compound  space group  system  method  remark  volume per atom [A^3/atom]  expt.
SrTiP2O8  No. 147  -  PBEsol  -  12.6  SrTiP2O8 (C2/c): volume = 12.90 Å³/atom (293 K, diffraction)
Cu3NbS3Se  No. 160  -  PBEsol  -  20.4  -
NbW  No. 221  -  PBEsol  -  16.5  -
CdZn4Se5  No. 119  -  r2SCAN+rVV10  -  23.5  -
Zr4S5Se3  Pm  -  BEEF-vdW  -  26.0  -
AlB4N3P2  R3m  -2% biaxial strain in the (0001) plane  PBEsol  -  8.8  -
Pt2Se2ClF3  No. 1  -  r2SCAN+rVV10  -  18.3  -
TaTiMo3  No. 107  -  EAM (force field)  -  16.3  -
Sr2Sc2O5  No. 12  at 2.5 GPa  PBEsol  -  13.5  -
InGaPAs  P3m1  -  r2SCAN  -  24.3  -
Na2LiO9  No. 44  -  SevenNet-0 (machine-learned potential)  doubtful: it relaxed to a cell whose proportions differ from the given one's by over 8%  12.9  -
double perovskite MgLa2GeO6  -  +3% uniaxial strain along [11-20]  PBEsol+D3(BJ)  -  11.6  -
LaCuS2  No. 51  -  PBEsol  -  23.8  LaCuS2 (P21/c): volume = 20.86 Å³/atom (diffraction)
InAl4AsSb4  No. 160  -  BEEF-vdW  -  30.4  -
PdAuAgGa  No. 119  -  PET-OMat-S (machine-learned potential)  -  16.5  -
Rb3BAs2  No. 15  at 1.5 GPa  MS0  -  33.0  Rb3BAs2 (C2/c) at ambient pressure: volume = 34.62 Å³/atom (diffraction)
K3TaSeTe3  No. 160  -  PBEsol  -  36.3  -
Sr3SSe2  No. 164  -0.5% uniaxial strain along [1-100]  LAK  -  30.3  -
LaLuS2  No. 166  -  PBEsol  -  21.4  -
K3Nb2BiO9  No. 164  -  PBEsol  -  13.2  -
CrMo3Ru2  R-3m  -  TM  -  14.6  -
Ca2Pt3Au  No. 166  -  HSE06  -  19.3  -
BaSrAu2  No. 123  -  AM05  -  28.7  -
YHfPt4Ga2  No. 187  -  LDA  -  17.2  -